First-principles data

We ran r²SCAN on YAuO2 (yttrium gold oxide) in P63/mmc and found that its E_form is -2.5 eV/atom. We ran r²SCAN on Ta2Co in I4/mcm and found that its V/N is 15 A^3/atom. In experiments on Ta2Co (I4/mcm), the volume is 15.49 Å³/atom (diffraction). We ran HSE06 on AgAuIn4 intermetallic in P-3m1 (2:2 superlattice) and found that its E_form is -0.1 eV/atom. When MgNd2CoCd in P4/mmm is calculated with r²SCAN (remark: doubtful: the cell isn't fully relaxed), the DOS within ~0.4 eV of EF is 1.059 states/eV per atom, the spin polarization P close to the Fermi level is 40.20 % and the largest on-site spin moment is 2.972 Bohr magnetons. We ran r²SCAN on FeRuSi4 (iron ruthenium silicide) in P4/mmm (1:1 superlattice) and found that its ρ is 5.595 g/cm3, its ⟨dNN⟩ is 2.356 Å, its a is 3.926 Å, its c lattice constant is 5.185 Å, its mean interatomic distance between iron and its 8 nearest neighbouring atoms is 2.430 Å and its mean interatomic distance between ruthenium and its 8 nearest neighbouring atoms is 2.430 Å. When Mg2TaPd3 intermetallic in P4/mmm is calculated with r²SCAN, the DOS within ~0.4 eV of EF is 0.434 states/eV per atom. We ran r²SCAN on Nb2Pd3Pt3 intermetallic in Pmmn (2:2 superlattice) and found that its ρ is 14.64 g/cm3, its ⟨dNN⟩ is 2.762 Å, its a is 3.928 Å, its b-axis length is 8.027 Å, its c lattice constant is 7.846 Å and its mean interatomic distance between palladium and its 12 nearest neighbouring atoms is 2.794 Å. When Mg2SnGeO6 in C2/m (1:1 superlattice) is calculated with r²SCAN, the electron band mass is 0.29 m0. When MgMnSe2 (magnesium manganese selenide) in P4/nmm (2:2 superlattice) is calculated with MVS (remark: not the ground state), the largest on-site spin moment is 4.509 Bohr magnetons. When ZnGa2Se2S2 in P-42m (2 + 2 superlattice) is calculated with HLE17, the electron band mass is 0.23 m0. When Mg2Pd3Au3 intermetallic in P21/m (2:2 superlattice) is calculated with PBEsol, the E_form is -0.5 eV/atom. We ran r²SCAN on Y3ZnN (yttrium zinc nitride) in Pm-3m and found that its V/N is 22 A^3/atom. When Ti6NiPt in Pm-3 (1 + 1 superlattice) is calculated with EAM (force field), the bulk modulus B0 is 119 GPa. We ran MACE-MPA-0 (machine-learned potential) on Ca2SiGeO6 in R-3m (2:2 superlattice) and found that its E_form is -2.6 eV/atom. We ran HSE06 on CaMgSbH in P-6m2 and found that its ρ is 3.747 g/cm3, its ⟨dNN⟩ is 2.446 Å, its a is 4.669 Å, its c lattice constant is 4.394 Å and its average nearest-neighbor distance for magnesium atoms is 2.197 Å. We ran PET-OMat-S (machine-learned potential) on Ce2NiZn3 in Pmm2 and found that its isotropic shear modulus μ (Hill approximation) is 23.95 GPa, its E_Hill is 63.12 GPa, its highest zone-center phonon frequency of the computed cell is 197.5 cm-1, its VRH Poisson's ratio is 0.318, its longitudinal acoustic velocity (polycrystalline average) is 3.465 km s⁻¹ and its shear sound speed (polycrystalline) is 1.791 km s⁻¹.